Simulation summary

ScN (scandium mononitride) (Fm-3m) was studied in LDA, where its a-axis lattice constant equals 4.428 angstrom, its density ρ equals 4.511 g cm⁻³, its average nearest-neighbor distance equals 2.214 angstrom, its shortest N nearest-neighbour distance equals 2.214 angstrom and its longest N bond length in the first coordination shell equals 2.214 angstrom. In the lab, ScN (Fm-3m) shows a = 4.5 Å (rock salt) and a density of 4.2 g/cm³. Within PBE, TaW3Si8 (Pmmm) (+3% (001) biaxial strain) is found to have an a-axis lattice constant of 3.337 angstrom, a lattice constant b of 6.684 angstrom, a cell length c of 7.871 angstrom, a density ρ of 9.053 g cm⁻³, an average nearest-neighbor distance of 2.611 angstrom and a shortest W nearest-neighbour distance of 2.627 angstrom. Within rev-vdW-DF2, CdSnO2 (P4mm) is found to have an a-axis lattice constant of 4.052 angstrom, a cell length c of 16.63 angstrom, a density ρ of 6.401 g cm⁻³ and an average nearest-neighbor distance of 2.236 angstrom. Within PBE+U, Fe2ReOsO8 (P2_1/m) is found to have an a-axis lattice constant of 5.771 angstrom, a lattice constant b of 6.559 angstrom, a cell length c of 7.524 angstrom and a lattice angle β of the conventional cell of 112.6 °. CuGaAsCl (I2_12_12_1) (under 2 GPa) was studied in PBE, where its a-axis lattice constant equals 5.708 angstrom, its lattice constant b equals 5.877 angstrom, its cell length c equals 10.51 angstrom, its density ρ equals 4.590 g cm⁻³, its average nearest-neighbor distance equals 2.383 angstrom and its shortest As nearest-neighbour distance equals 2.329 angstrom. Bi3Te2Se (P3m1) was studied in PBE+D3(BJ), where its a-axis lattice constant equals 4.364 angstrom, its cell length c equals 23.30 angstrom, its density ρ equals 8.306 g cm⁻³, its average nearest-neighbor distance equals 3.038 angstrom, its shortest Te nearest-neighbour distance equals 3.058 angstrom and its longest Te bond length in the first coordination shell equals 3.462 angstrom. Within PBEsol, ZnAlC (F-43m) is found to have an a-axis lattice constant of 5.242 angstrom, a density ρ of 4.814 g cm⁻³ and an average nearest-neighbor distance of 2.270 angstrom. ScIn2Al2N5 (R3m) was studied in PBEsol, where its a-axis lattice constant equals 3.329 angstrom, its cell length c equals 41.20 angstrom, its density ρ equals 5.021 g cm⁻³ and its average nearest-neighbor distance equals 1.991 angstrom.